Computed values

Formula & Space group & Case & experiment & Method & Remark & Electron work function [eV] \\
\hline
PdNiSi (palladium nickel silicide) & #189 & (10$\bar{1}$0) face, t$_{film}$ = 21.3 Å & - & DFT-PBEsol & - & 4.66 \\
GaAlN$_2$ (gallium aluminum nitride) & #166 & (11$\bar{2}$0) face, t$_{film}$ = 4.4 Å & - & DFT (LDA) & - & 4.73 \\
WTiO4 & Cmmm & (010) surface, 13.7 Å film & - & DFT-PBEsol & - & 4.83 \\
CsCl-type LiAg & #221 & (110) face, t$_{film}$ = 9.0 Å & - & DFT (LDA) & - & 3.73 \\
1T-CrTe$_2$ & - & two-dimensional (2D) nanosheet, 1 monolayer & - & rev-vdW-DF2 & - & 5.28 \\
TiSe (titanium selenide) & - & (100) slab, ~10 Å thick, outermost Se replaced by B & - & vdW-DF2 & - & 4.98 \\
TiVGe$_2$Si$_2$ & #5 & (100) face, t$_{film}$ = 4.2 Å & - & DFT-PBEsol & - & 4.45 \\
In2Sn & C2/m & (010) surface, 8.4 Å film & - & DFT-PBE & - & 3.88 \\
Nb$_2$CN & #166 & (11$\bar{2}$0) face, t$_{film}$ = 6.3 Å & - & DFT-PBE & - & 3.78 \\
Ni & #225 & (111) face, t$_{film}$ = 9.9 Å & work function 5.22 eV (fcc, single crystal, (111) face, thermionic emission) & DFT (LDA) & - & 5.50 \\
ZrTiSi$_2$ (zirconium titanium silicide) & #31 & (100) face, t$_{film}$ = 7.5 Å & - & RPBE & - & 3.60 \\
Ga$_3$PSb$_2$ & #44 & (100) face, t$_{film}$ = 6.2 Å & - & DFT-PBEsol & - & 4.86 \\
Pb$_3$SeTe$_2$ & #71 & (001) face, t$_{film}$ = 6.7 Å & - & DFT-PBE & - & 4.42 \\
NbMo & Cmmm & (100) surface, 4.8 Å film & - & AM05 & - & 3.18 \\
Nb$_3$SnSe$_5$S$_3$ & - & two-dimensional (2D) nanosheet & - & DFT-PBE & - & 5.13 \\
LaNiZnSi (lanthanum nickel zinc silicide) & #65 & (100) face, t$_{film}$ = 8.3 Å & - & DFT-PBE & - & 3.64 \\
intermetallic CrSn$_2$ & - & (0001) slab, ~10 Å thick, outermost Cr replaced by W & - & DFT-PBEsol & - & 4.34 \\
CuNiTe2 & P-3m1 & (10-10) surface, 7.2 Å film & - & DFT-PBE & - & 4.69 \\
Rb$_2$Pd$_3$Se$_4$ (rubidium palladium selenide) & #70 & (010) face, t$_{film}$ = 11.1 Å & - & revPBE & - & 4.00 \\
HfTaNbC$_3$ (hafnium tantalum niobium carbide) & #107 & (110) face, t$_{film}$ = 6.8 Å & - & DFT-PBE & - & 3.37 \\
TiNbAlC & P-3m1 & (10-10) surface, 13.3 Å film & - & DFT-PBEsol & - & 3.87 \\
intermetallic CuAl$_4$ & #87 & (001) face, t$_{film}$ = 7.9 Å & - & DFT-PBE & - & 4.26 \\
2H-TaS2 & P63/mmc & sheet, 1 layer & TaS2 (P63/mmc): work function 5.6 eV & PBE+D3(BJ) & - & 5.89 \\
HfZr$_2$N$_3$ (hafnium zirconium nitride) & #12 & (010) face, t$_{film}$ = 9.6 Å & - & optB88-vdW & - & 3.38 \\
AlB2-type TaB$_2$ & - & (11$\bar{2}$0) face, t$_{film}$ = 4.6 Å & TaB2 (P6/mmm): work function 4.09 eV (298 K) & rSCAN & - & 5.24 \\
PdNiGeSi & #31 & (010) face, t$_{film}$ = 16.6 Å & - & PBE+rVV10L & - & 4.79 \\
4H-NbSe2 & P-6m2 & sheet, 2 layers & NbSe2 (P63/mmc): work function 5.9 eV & PBE+D3(BJ) & - & 5.57 \\
orthorhombic CuSe$_2$ & - & (100) face, t$_{film}$ = 10.1 Å & - & DFT-PBE & - & 5.01 \\
intermetallic VNi$_2$ & - & (001) slab, ~8 Å thick, outermost Ni replaced by Pt & - & DFT-PBEsol & - & 5.25 \\
Pt$_2$SSe$_2$Te & #156 & two-dimensional (2D) nanosheet, thickness of 3 layers & - & PBE+D3(BJ) & doubtful & 4.71 \\
C & - & N substituting for C in a sheet, 1 in 32 & - & DFT-HSE06 & doubtful & 3.46 \\
NiAgCu2 & P21/m & (010) surface, 4.0 Å film & - & DFT-PBE & - & 4.10 \\